Calculated properties

Experiment gives CuGaO2 (R-3m) a = 2.98, c = 17.1 Å (delafossite). We ran vdW-DF2 on delafossite CuGaO2 [R-3m] and found that its a is 3.092 angstrom and its c is 17.594 angstrom.

Experiment gives NiI2 (R-3m) a = 3.9 Å (rhombohedral layered, hexagonal setting, XRD). When CdCl2-type nickel(II) iodide is calculated with revPBE+D3 (remark: D3 may have made this false), the a is 3.886 angstrom and the c is 18.558 angstrom.

Experiment gives CaMg(CO3)2 (R-3) a = 4.807, c = 16.002 Å (dolomite, 297 K). We ran AM05 on dolomite calcium magnesium carbonate and found that its a is 4.823 angstrom and its c is 16.052 angstrom.

We ran vdW-DF3-opt2 on CuIn3K2Se6 [C2/c] and found that its a is 11.511 angstrom, its b-axis lattice constant is 11.517 angstrom, its c is 21.339 angstrom and its interaxial angle β is 97.91 deg.

Experimentally, Co2GaTi (Fm-3m) has a = 5.844 Å (diffraction). When Co2GaTi [Fm-3m] is calculated with r²SCAN, the a is 5.817 angstrom.

As measured, SrGa2S4 (Fddd) has a = 12.222, b = 20.501, c = 20.843 Å (orthorhombic layered, single crystal, 293 K, Fddd setting, single-crystal XRD, on the paper's own axes). We ran HSEsol on strontium thiogallate (SrGa2S4) [Fddd] and found that its a is 12.134 angstrom, its b-axis lattice constant is 20.369 angstrom and its c is 20.769 angstrom.

Experiment gives TaPd3 (I4/mmm) a = 3.89 Å (TiAl3 type (DO22)). We ran r²SCAN on D022 TaPd3 [I4/mmm] and found that its a is 3.902 angstrom and its c is 8.021 angstrom.

In experiments on KEuPSe4 (P21/m), a = 6.847, b = 6.952, c = 9.044 Å (crystal structure refinement, on the paper's own axes). We ran optB88-vdW on KEuPSe4 [P21/m] and found that its a is 6.864 angstrom, its b-axis lattice constant is 6.919 angstrom, its c is 8.941 angstrom and its interaxial angle β is 107.77 deg.

As measured, CuI (F-43m) has a = 6.04 Å (zincblende (B3), 298 K). We ran MS2 on zinc blende copper iodide and found that its a is 5.971 angstrom.

Experimentally, ReSi (P213) has a = 4.774 Å. We ran GGA-PBEsol on B20 rhenium monosilicide and found that its a is 4.758 angstrom.

Measurements on NiSi (Pnma) find a = 5.173, b = 3.338, c = 5.605 Å (diffraction, on the paper's own axes). When MnP-type nickel monosilicide is calculated with HSEsol, the a is 5.057 angstrom, the b-axis lattice constant is 3.340 angstrom and the c is 5.458 angstrom.

Experimentally, AlS8V4 (F-43m) has a = 9.688 Å (single crystal, single-crystal X-ray diffraction). We ran OFR2 on lacunar spinel AlS8V4 [F-43m] and found that its a is 9.565 angstrom.